Simulation summary

| Compound | Space group | System | lab value | Functional | Remark | Result |
|---|---|---|---|---|---|---|
| VSn | No. 198 | - | - | DFT-r2SCAN | - | average volume per atom 17.7 Å^3/atom |
| CuGe2Sb3 | Imm2 | - | - | DFT-r2SCAN | - | calculated VBM–CBM gap 0.00 eV |
| LaNi3Cu2 | P6/mmm | - | - | optB88-vdW | - | D(E) averaged from about 0.2 eV below to about 0.2 eV above E_F 0.590 states/eV per atom |
| CoNi₃ | No. 166 | (0001) biaxial strain, ε = +2.4% | - | DFT-HSE06 | - | average volume per atom 11.9 Å^3/atom |
| NbNi₂ | No. 63 | (001) biaxial strain, ε = +0.8% | - | DFT-r2SCAN | - | length of lattice vector a 7.866 angstrom; lattice parameter b 4.527 angstrom; lattice constant c 4.409 angstrom; mass density 8.897 g/cm³; mean nearest-neighbor separation 2.537 angstrom; d_min(Ni–first shell) 2.537 angstrom |
| Li₂TiF₆ | No. 162 | - | - | WC | - | direction-averaged hole mass m_h (harmonic mean) 2.484 m0 |
| Ba₃Ga₃Ge₂SbO₁₄ | No. 150 | - | - | DD-r2SCANH+SOC | - | calculated VBM–CBM gap 6.55 eV |
| Ag₂ZnSiO₄ | No. 7 | - | - | SG4 | - | calculated VBM–CBM gap 0.57 eV |
| RbLiZnO₂ | No. 156 | - | - | DFT-PBEsol | - | formation enthalpy -1.51 eV per atom |
| Al₃BN₃P | No. 156 | lattice parameters set to Ga₃BN₃P values | - | B3PW91 | - | calculated minimum direct band gap 2.513 eV |
| MgZn₃Ge₂O₈ | No. 166 | - | - | DFT-r2SCAN | - | electron effective mass m* 0.28 m0 |
| rock-salt CaO | - | - | electronic permittivity 3.4 (square of refractive index), refractive index 1.837 (at 600 nm) | DFT-PBEsol | - | average ε_∞ 3.855; zero-frequency electronic refractive index (directional average) 1.963; optical birefringence (extraordinary minus ordinary) 0.000 |
| V₂Pt₂S₆TeSe | No. 8 | - | - | r2SCAN+D3(BJ) | - | lowest optical phonon frequency at Γ (imaginary shown as negative) 90.69 1/cm |
| K₂InH₅ | No. 123 | - | - | DFT-r2SCAN | without LO-TO splitting | highest optical phonon frequency at Γ 1436 1/cm |
| YAgSe₂ | No. 156 | - | - | DFT-PBEsol | - | K_0 63 GPa |
| BaS3 | Aea2 | - | - | DFT-HSE06 | without LO-TO splitting | highest optical phonon frequency at Γ 506 1/cm |